Simulation summary

When K2SrGeCl6 (R3, rhombohedral) is calculated with DFT-PBEsol (remark: without LO-TO splitting), the highest zone-center phonon is 243 cm-1.

We ran DFT-r2SCAN on CsRbTl2Hg2S4 (P2, monoclinic) and found that its formation energy is -0.7 eV/atom.

We ran DFT-PBEsol on FeN4 (P-1) (-3% biaxial strain in the (001) plane, other dimensions held) and found that its density of states within about 0.2 eV of the Fermi level is 0.323 states/eV per atom, its spin polarisation near the Fermi level is -44.70 %, its largest spin moment on one atom is 0.122 μB, its energy relative to the unstrained cell is 33.47 meV/atom and its mean in-plane stress, positive in tension is -26.45 GPa.

As measured, BaSi2 (P-3m1) has a volume of 25.20 Å³/atom (diffraction). When trigonal barium silicide (P-3m1, trigonal) is calculated with GAM (remark: doubtful), the volume is 24 Å³/atom.

We ran TASK on InAl2P2Bi (Cm) (on the lattice of InAl2P2Sb) and found that its theoretical band gap is 1.4 eV.

When HfVSe2Te2 (P2/m, monoclinic) is calculated with r2SCAN+D3(BJ), the mean distance from the V site to its 6 nearest neighbours is 2.687 Å.

When ordered NiGa0.5Al0.5 (Fm-3m, cubic) is calculated with DFT (LDA), the density of states within about 0.2 eV of the Fermi level is 0.422 states/eV per atom and the mean Fermi velocity is 7.226 10⁵ m/s.

We ran revTPSS on PbSbO2I (I4mm, tetragonal) and found that its formation energy is -1.2 eV/atom.

We ran DFT-r2SCAN on Li3UO4 (I4/mmm, tetragonal) (+1% uniaxial strain along [100]) and found that its largest spin moment on one atom is 0.822 μB, its energy relative to the unstrained cell is 0.644 meV/atom and its uniaxial stress, positive in tension is 1.950 GPa.

We ran DFT-PBEsol on Sc2InAlN4 (R3m) and found that its elastic Debye temperature is 737.9 K.

We ran PET-OMAD-S (machine-learned potential) on SrAl (I4/mmm, tetragonal) and found that its volume is 29 Å³/atom.

We ran r2SCAN+D3(BJ) on ordered Al0.5Ga0.5P (Pmn21, orthorhombic) and found that its static dielectric constant is 10.

When InGa2BSb3P (Cm, monoclinic) (+2% biaxial strain in the (010) plane, other dimensions held) is calculated with AM05, the theoretical band gap is 0.0 eV.

We ran DFT-r2SCAN on K4CdAs2 (R-3m, rhombohedral) (at 6 GPa) and found that its electron effective mass is 0.28 m_e.

When ZnSnSb2 (I-42d) (-1% uniaxial strain along [110]) is calculated with DFT-r2SCAN, the lowest optical phonon at the zone centre (negative if imaginary) is 48.56 cm⁻¹.

We ran LAK on TlCu3O2 (P-3m1, trigonal) (remark: doubtful: it includes the strain energy of another functional's geometry) and found that its formation energy is -0.7 eV/atom.

When BaAgZn6 (P4/mmm, tetragonal) is calculated with PET-OMat-S (machine-learned potential) (remark: without LO-TO splitting), the highest zone-center phonon is 169 cm-1.

When YFe2Ga2C (P4/mmm) (+1.5% biaxial strain in the (001) plane) is calculated with DFT-PBEsol, the density of states within about 0.2 eV of the Fermi level is 0.703 states/eV per atom, the energy relative to the unstrained cell is 7.535 meV/atom and the mean in-plane stress, positive in tension is 5.776 GPa.

We ran DFT-HSE06 on NaAgCdGeO4 (I-4, tetragonal) (on the lattice of NaAgCdPbO4) and found that its theoretical band gap is 2.0 eV.

When Al3As2Sb (P31m, trigonal) is calculated with DFT-HSE06, the theoretical smallest direct gap is 1.581 eV.

When Ba2CdTe2F2 (P-4m2, tetragonal) is calculated with DFT-PBEsol, the elastic Debye temperature is 206.2 K.

We ran DFT-r2SCAN on carborundum (SiC) (Cm, monoclinic) and found that its mean distance from the C site to its 4 nearest neighbours is 1.770 Å.

We ran SevenNet-l3i5 (machine-learned potential) on silver tetracyanoborate (AgBC4N4) (P-43m, cubic) (-1% uniaxial strain along [001]) and found that its energy relative to the unstrained cell is 0.052 meV/atom and its uniaxial stress, positive in tension is -0.085 GPa.

We ran rVV10 on CrGa2S4 (P-3m1, trigonal) (remark: without LO-TO splitting) and found that its highest zone-center phonon is 337 cm-1.